Simulation summary

Q: What does rigid-ion Morse (force field) give for ZrGeO4 (I41/a) (+2.25% uniaxial strain along [001])?
A: The volume is 10.7 Å3/atom.
Experimentally, unstrained ZrGeO4 (I41/a) has a volume of 10.41 Å³/atom (diffraction).

Task: estimate the rigid-ion Morse (force field) result for ordered Mg₀.₄Zn₀.₆O (Imm2, no. 44) (uniaxial strain ∥ [100]: +2%).
Answer: volume 11.9 Å3/atom

Q: What does MACE-MPA-0 (machine-learned potential) give for Fe₃Co₂Cu₇ (P4̄m2, no. 115) (under 8 GPa pressure)?
A: The volume is 11.4 Å3/atom.

Q: What does r2SCAN give for AlBN₂ (Pmc2₁, no. 26)?
A: The volume is 8.1 Å3/atom.

Q: What does LDA give for B2 PdCu (Pm-3m)?
A: The volume is 12.6 Å3/atom.
When PdCu (Pm-3m) is measured, the volume is 13.34 Å³/atom (diffraction).

Task: estimate the PBEsol result for Mg₂CrB₆ (P6/mmm, no. 191).
Answer: volume 8.8 Å3/atom

Q: What does PBEsol give for Cu₃Ag₃Sn₂ (Pm, no. 6)?
A: The volume is 17.3 Å3/atom.

Task: estimate the r2SCAN+rVV10 result for Ga₂Al₂B₃As₇ (I4̄m2, no. 119).
Answer: volume 18.6 Å3/atom

Q: What does PBEsol give for Ti₄CrAlN₂ (P6̄m2, no. 187) (uniaxial strain ∥ [0001]: +0.5%)?
A: The volume is 12.5 Å3/atom.

Q: What does PBE give for TaVMoSi₆ (P2, no. 3) ((001)-plane biaxial strain: +1.2%)?
A: The volume is 14.0 Å3/atom.

Task: estimate the PBE+D3(BJ) result for Ga₂AlBi₃ (P6₃mc, no. 186).
Answer: volume 32.6 Å3/atom

Q: What does PET-OMat-S+D3(BJ) (machine-learned potential) give for ZnTiWO6 (Cm)?
A: The volume is 12.0 Å3/atom.

Q: What does MACE-MPA-0 (machine-learned potential) give for Fe₃Co₂Ni (P4/mmm, no. 123)?
A: The volume is 11.7 Å3/atom.

Q: What does PET-OMat-S (machine-learned potential) give for Mg2CdZnO4 (P3m1) (+3.6% biaxial strain in the (11-20) plane)?
A: The volume is 13.9 Å3/atom.

Task: estimate the PBE result for tausonite (SrTiO₃) ((001)-plane biaxial strain: -1%).
Answer: volume 12.1 Å3/atom
Experiment gives unstrained SrTiO3 (Pm-3m) a volume of 11.91 Å³/atom (diffraction).

Q: What does PBE give for ZrVCu6 (Pmm2)?
A: The volume is 13.5 Å3/atom.